{"compound": "LiAsTeO6", "space_group": "P-421m, no. 113", "method": "r2SCAN+rVV10", "D_calc [g cm⁻³]": 5.79, "cohesive energy (E_coh) [eV atom⁻¹]": 4.08}
{"compound": "Al3TeSeS", "space_group": "P1", "method": "HSEsol", "computed energy gap [eV]": 2.06}
{"compound": "Y3AuO6 (yttrium gold oxide)", "space_group": "C2/m, no. 12", "method": "r²SCAN", "bulk modulus [GPa]": 152}
{"compound": "Rb2CrSe3 (rubidium chromium selenide)", "space_group": "C2/m, no. 12", "system": "(11-1) surface, slab: large", "method": "the study of adsorption in HSE06+D4 (starting from r2SCAN+rVV10's structures)", "ΔE_ads of H (HSE06-D4) [eV]": -0.19}
{"compound": "VFe3B4", "space_group": "P21/m", "method": "r²SCAN", "remark": "the magnetic order is undecided", "maximum local magnetic moment [Bohr magnetons]": 2.27, "magnetization [T]": 1.13, "absolute DOS spin polarization at E_F [%]": 33, "ferromagnetic stabilization energy relative to the lowest competing magnetic order [meV per magnetic atom]": 1}
{"compound": "CrNbO4", "space_group": "Pbcn", "observed": "CrNbO4 (alloy, P42/mnm): band gap 2.39 eV (UV-vis diffuse reflectance)", "method": "r2SCANh", "computed direct gap E_g^dir [eV]": 3.11, "D_calc [g cm⁻³]": 5.51, "E_hull (compound itself excluded from the hull) [meV per atom]": 6}
{"compound": "BeGaAsTe", "space_group": "P2221", "method": "G₀W₀@r2SCAN (with r2SCAN's spin-orbit coupling added)", "computed lowest direct energy gap at the G0W0 level including spin–orbit interaction [eV]": 2.33, "lowest direct bandgap relative to the fundamental bandgap (one-shot GW with spin-orbit interaction) [eV]": 0.00}
{"compound": "Na2Li7Sb3", "space_group": "P-3m1", "method": "HSE06", "computed energy gap [eV]": 1.21}
{"compound": "SrPbTe2 (strontium lead telluride)", "space_group": "I41/amd, no. 141", "system": "(105) surface", "method": "r2SCAN+rVV10", "surface formation energy [J/m²]": 0.48}
{"compound": "niobia", "space_group": "I4/m, no. 87", "observed": "Nb2O5 (C2/c): volume 11.91 Å³/atom (diffraction)", "method": "r²SCAN", "cell volume per atom [Å³/atom]": 16.5}
{"compound": "BaSr4Zn2HfN6", "space_group": "P4/nmm, no. 129", "method": "PBEsol", "modulus of rigidity [GPa]": 33, "elastic modulus (E) [GPa]": 88}
{"compound": "Cs4Co2W2N7 (cesium cobalt tungsten nitride)", "space_group": "P-1, no. 2", "method": "a learned potential, on slabs that it relaxed and DFT didn't", "area-weighted surface energy of the Wulff shape (MLIP-relaxed slabs, no DFT relaxation) [J/m²]": 0.29, "Wulff area fraction of the main facet family from slabs relaxed with a machine-learning potential but not with DFT [%]": 70, "equilibrium crystal shape (ECS) flatness (slabs relaxed by ML potential, not DFT)": 4.38, "equilibrium crystal shape (ECS) elongation from MLFF-relaxed slabs without DFT relaxation": 1.02, "Wulff shape sphericity (MLIP-relaxed slabs, no DFT relaxation)": 0.63}